HfSn2F8, freestanding sheet | HSE06 hybrid DFT | lattice constant a: 7.526 Å | lattice constant b: 9.780 Å | height between the outermost atoms: 3.053 Å
CuNi4La in P-6m2, substitutional gold on the copper site, substituted fraction x = 1/6 | r2SCAN+rVV10 | density of states within about 0.4 eV of the Fermi level: 0.776 states/eV per atom | spin polarisation near the Fermi level: -44.28 % | net spin moment of the cell: 6.642 μB | largest spin moment on one atom: 0.356 μB
Zn2CdO3 in Pm, substitutional nitrogen on the oxygen site (site 4 of 6), with 4.17% nitrogen | r2SCAN meta-GGA | calculated widest gap near the Fermi level: 0.449 eV | calculated gap between filled and empty levels: 0.449 eV
Sc2Se2Te in Immm, (100) surface, 5.9 Å film | DFT (PBEsol) | ionization energy: 4.60 eV
Pb7Ga2 in P-31m | LAK | formation energy: 0.09 eV per atom
Pd4GeSe8 in I-4m2, neutral germanium-on-selenium antisite defect (3-fold site), 26-atom cell, μ_i = μ_i(pure element) | r2SCAN-L (remark: doubtful: it includes the strain energy of another functional's geometry) | formation energy: 0.08 eV
In2SSeTe, neutral selenium-on-tellurium antisite defect in a sheet, 35-atom supercell | r2SCAN meta-GGA | height between the outermost atoms: 6.830 Å | mean outward shift of the defect site's first shell of neighbours: -0.042 Å | largest shift of a host atom: 0.065 Å
AgYSe2 in P212121 | DFT (PBEsol) | formation energy: -1.21 eV per atom
PdBiS in P213, Cl substituting for S, 1 in 8 | r2SCAN+SOC (remark: doubtful: it includes the strain energy of another functional's geometry) | substitution energy: -0.23 eV
CaPS3, Ge substituting for P in a sheet, 1 in 6 | DFT (PBEsol) (remark: doubtful: the cell's symmetry or starting geometry may have kept it from a lower structure) | calculated widest gap near the Fermi level: 2.056 eV | calculated gap between filled and empty levels: 0.335 eV
Pt2Ta, slab cut parallel to the (001) plane, thickness of about 10 Å, with substitution of the outermost Pt by Pd | DFT (PBEsol) | density of states within about 0.2 eV of the Fermi level: 0.782 states/eV per atom
InAl2C in C2/m | vdW-DF2 | volume: 17.3 Å³ per atom
AgYS2, slab cut parallel to the (001) plane, approximately 12 Å thick, indexed in the ordered unit cell, with O on the outermost S sites | HSE06 hybrid DFT | ionization energy: 3.85 eV
Ga3Mg in I4/mmm, substitutional lithium on the gallium site (site 1 of 2), with 16.7% lithium | DFT-LDA | density of states within about 0.4 eV of the Fermi level: 0.345 states/eV per atom
Sc5Si3 in P63/mcm, W substituting for Sc (15-fold site), 1 in 30 | DFT (PBEsol) | substitution energy: 1.60 eV
Ruddlesden-Popper strontium orthotitanate(100) slab, slab thickness = 3.9 Å | HISS | ionization energy: 5.57 eV
Sn2Pb3SeTe4(010) slab in Imm2, slab thickness = 12.6 Å | r2SCAN meta-GGA | calculated band gap: 0.96 eV
MnMoNb6 in Cmmm | r2SCAN meta-GGA | lattice constant a: 6.397 Å | lattice constant b: 13.06 Å | lattice constant c: 3.203 Å | density: 8.791 g/cm³ | mean distance to the nearest neighbour: 2.751 Å | mean distance from Nb to its 14 nearest neighbours: 2.986 Å
α-uranyl oxide(10-10) slab in P-3m1, slab thickness = 9.8 Å | HSE06 hybrid DFT | ionization energy: 8.26 eV
GaFeZr4(110) slab in P4/mcc, slab thickness = 4.6 Å | MACE-MPA-0 (machine-learned potential) | surface energy: 1.64 J/m²
In4Mg4Ba5 in C2/m | DFT (PBEsol) (remark: doubtful: it relaxed to a cell whose proportions differ from the given one's by over 8%) | volume: 33.7 Å³ per atom
GaSc3Mg2O8 in Cm, substitutional sulfur on the oxygen site (site 5 of 8), substituted fraction x = 1/16 | r2SCAN+D3(BJ)-ATM | calculated widest gap near the Fermi level: 3.446 eV | calculated gap between filled and empty levels: 3.446 eV
Pd3V2 in I4/mmm, substitutional cobalt on the palladium site (next to 4 Pd and 8 V), substituted fraction x = 1/15 | HSE06 hybrid DFT | density of states within about 0.4 eV of the Fermi level: 0.623 states/eV per atom
HfAgZn14 in Amm2, neutral Zn vacancy (next to 2 Ag, 2 Hf and 7 Zn), 32-atom cell | DFT (PBEsol) | density of states within about 0.4 eV of the Fermi level: 0.294 states/eV per atom
cesium tetrafluoroantimonate(III) (CsSbF4) in C2, substitutional chlorine on the fluorine site (1-fold site), substituted fraction x = 1/16 | HSE06 hybrid DFT | substitution energy: 2.04 eV
ordered AlAs0.375P0.125Sb0.5 in R-3m | PET-MAD-S 1.6 (machine-learned potential) | formation energy: -0.12 eV per atom
LaRu2Ge2 in I4/mmm, (100) surface, 6.4 Å film | r2SCAN meta-GGA | work function: 4.08 eV
In3Se2S in P3m1 | DFT-LDA | calculated widest gap near the Fermi level: 0.273 eV | calculated gap between filled and empty levels: 0.273 eV
ZrTiPt2Se6Te2 in Cm | r2SCAN+D3(BJ) | density: 7.306 g/cm³ | mean distance to the nearest neighbour: 2.593 Å | lattice constant a: 24.06 Å | lattice constant b: 3.775 Å | lattice constant c: 6.542 Å | β of the conventional cell: 105.7 °
MnTl2SiSe4(100) slab in I-42m, slab thickness = 4.0 Å | DFT (PBEsol) (remark: not the ground state) | surface energy: 0.24 J/m²
stishovite (silicon dioxide), (101) surface plane, slab thickness = 9.0 Å | HSEsol | calculated smallest direct gap: 6.081 eV; vs expt.: bulk SiO2 (P42/mnm): optical gap = 8.75 eV (single crystal, 290 K, optical absorption threshold)
wurtz-stannite CdAg2GeS4 | HSE06 hybrid DFT | formation energy: -0.44 eV per atom